First-principles data

At the PBEsol level, FePb2TaO6 [Pmna] (remark: not the ground state) shows a formation energy from the elements of -1.79 eV per atom.

According to SevenNet-0 (machine-learned potential), β-CrO4P (remark: not the ground state) has an atomic volume of 10.8 Å3/atom. Experimentally, CrO4P (Imma) has a volume of 11.74 Å³/atom (diffraction).

At the PBEsol+U level, orthorhombic HfO6Sn2Ti [Amm2] shows a conduction-band effective mass of 0.36 m0.

According to LDA (VWN), orthorhombic As2Sc2Se2Zr [Pmmm] has a density of states within about 0.2 eV of the Fermi energy of 0.378 states/eV per atom.

At the HSEsol level, a sheet of CrTaSe4 shows a magnetic moment per atom of 0.48 μB per atom.

At the PBEsol level, tetragonal Al5As2P2Sb [I-4m2] (on the lattice of Ga5P2As2Sb) shows a conduction-band effective mass of 0.36 m0.

According to LDA, CuI2 [P4/mmm] has a Fermi velocity averaged over the Fermi surface of 6.435 10⁵ m/s, an elastic stiffness constant C11 of 103.8 GPa, an elastic stiffness constant C12 of 39.31 GPa, an elastic stiffness constant C13 of 1.82 GPa, an elastic stiffness constant C33 of 12.13 GPa and an elastic stiffness constant C44 of -1.70 GPa.

According to PBEsol, orthorhombic Li2O5Sn2 [Ccc2] has an atomic volume of 15.1 Å3/atom.

According to rigid-ion Morse (force field), rhombohedral BaO6Sc2Sn [R32] (remark: without LO-TO splitting) has a top zone-centre optical mode of 847 cm⁻¹.

According to PBEsol, trigonal Co2GeNi2Pb [P3m1] (at 10 GPa) has a relative volume change of -5.671 %.

According to r²SCAN, monoclinic F2Mn2Na2O3 [C2/m] has a magnetic moment per atom of 0.89 μB per atom.

At the LDA level, MgZn2O3 [Cm] (+0.75% biaxial strain in the (001) plane) shows an atomic volume of 11.5 Å3/atom.